Computed values

orthorhombic ordered Mg0.5Zn0.5Se [Pna21] was studied in HSE06, where its calculated E_gap equals 3.13 eV. Within r2SCAN, pyrochlore La2Ti2O7 [Fd-3m] is found to have a mean atomic volume of 12.9 Å³ per atom. In the lab, La2Ti2O7 (P21) shows a volume of 12.65 Å³/atom (diffraction). monoclinic Ce(NH2)N [P21/m] was studied in HSE06, where its calculated E_gap equals 2.59 eV. Within rev-vdW-DF2, 1T-Nb2CS2 [P-3m1] is found to have a net magnetization of 0.00 μ_B/atom. Within HSE (33% exact exchange) defect energies in mass action, GaAs, doped with 10^19.2 cm⁻³ Zn, grown at 800 °C with anion share 0.94 is found to have a log10 hole carrier concentration (cm-3) of 19.16, a decimal logarithm of the solubility in atoms per cubic centimetre of 19.60 and a dopant supersaturation of -0.167 eV. Within r2SCAN, a neutral selenium monovacancy in trigonal LaCuSe2 [P3m1] (under selenium-rich conditions) is found to have a formation energy E_f of 3.65 eV. Within PET-MAD, the (001) surface of Pt5Au [C2/m] is found to have an energy of the H2O dissociation transition state, optimised and evaluated with a machine-learned interatomic potential of 0.36 eV, an E_ads(H2O, molecular) (MLIP energies and geometries) of -0.59 eV and a H2O dissociation final-state energy EFS (adjacent fragments, ML potential energies and geometries) of 0.13 eV. Within r2SCAN, a (100) slab of cubic Rh3TlC [Pm-3m] (remark: on the Rh2C side of (100), with the saddle 0.24 eV below the gas) is found to have a DFT-r2SCAN reaction barrier for H2 dissociation starting from the free molecule and clean surface of 0.00 eV. Within the study of a defect in HSE06 (on r2SCAN+rVV10's structures), fluorine replacing oxygen in orthorhombic SiOS [P212121] is found to have a donor ionisation energy E_CBM − ED from the HSE06 hybrid functional of 2.58 eV, a HSE06 defect acceptor level above the VBM of 3.03 eV and a HSE06 depth of the defect's deepest level from the nearer band edge of 2.58 eV. tetragonal LiLuO2 [I41/amd] was studied in r2SCAN, where its mean atomic volume equals 11.8 Å³ per atom. Cu/Rh(111) (ε = +2%, T = 95 °C, p = 10000 Pa) was studied in RPBE, where its minimum energy change for swapping with a second-layer atom equals 0.47 eV and its energy barrier for O + H equals 1.19 eV. The (112) surface of LaNi2Si2 [I4/mmm] (no spin) was studied in r2SCAN+rVV10, where its surface energy equals 1.64 J m⁻². rhombohedral Pd2ZrAl [R-3m] (spin-restricted) was studied in r2SCAN, where its formation energy from the elements equals -0.83 eV/atom. Within learned potential, on a structure that it relaxed and DFT didn't, a (001) slab of orthorhombic Nb3WB4 [Amm2] is found to have a H adsorption energy from a machine-learned potential (structure relaxed with the same potential) of -0.92 eV, an E_ads(OH) from MLIP relaxation of -1.93 eV and an adsorption energy difference E_ads(H) − E_ads(OH) from MLIP relaxations of 1.01 eV. Within r2SCAN, monoclinic CaLa2TiO6 [P21/c] is found to have a volumetric mass density of 5.65 g/cm^3, a decomposition energy ΔEd (compound minus competing phases) of 6 meV atom⁻¹ and an atomization energy per atom of 6.75 eV/atom. Within r2SCAN+rVV10, the (001) surface of Pb2CdO2I2 [C2/m] is found to have an E_vac − E_VBM of 5.82 eV. Within r2SCAN, cubic IrGaSn [F-43m] is found to have a volumetric mass density of 10.95 g/cm^3, a decomposition energy ΔEd (compound minus competing phases) of 77 meV atom⁻¹, an atomization energy per atom of 4.73 eV/atom and a DOS at EF of 0.51 per eV per atom. The (01-12) surface of Ni2GaAlSi [P3m1] was studied in learned potential, on a structure that it relaxed and DFT didn't, where its ΔE_C* (MLFF energy and relaxation, not DFT-relaxed) equals 2.68 eV, its ΔE_O* (MLFF energy and relaxation, not DFT-relaxed) equals -0.90 eV and its adsorption energy of C relative to that of O from a machine-learned potential, on a structure relaxed with that potential rather than DFT equals 3.58 eV. Within r2SCAN, a (001) slab of orthorhombic BaNiGa2 [Cmcm] (spin-restricted) is found to have a surface energy of 0.88 J m⁻². Within r2SCAN, trigonal SrMg2Sb2 [P-3m1] is found to have a volumetric mass density of 4.15 g/cm^3, a decomposition energy ΔEd (compound minus competing phases) of -119 meV atom⁻¹ and an atomization energy per atom of 3.00 eV/atom. When it is measured, the density is 4.2 g/cm³ (Al2CaSi2 type, X-ray density). Within HSE06, Ag2InAlTe4 [I-4] is found to have a calculated E_gap of 1.48 eV. Mo2GaC MAX phase [P63/mmc] was studied in PBE, where its net magnetization equals 0.00 μ_B/atom. Within HSE06, rhombohedral ScGa7Al2O15 [R-3] is found to have a calculated E_gap of 5.25 eV. AcRh [Pm-3m] was studied in PBE, where its volumetric mass density equals 10.66 g/cm^3, its decomposition energy ΔEd (compound minus competing phases) equals 145 meV atom⁻¹, its atomization energy per atom equals 5.20 eV/atom and its DOS at EF equals 0.62 per eV per atom.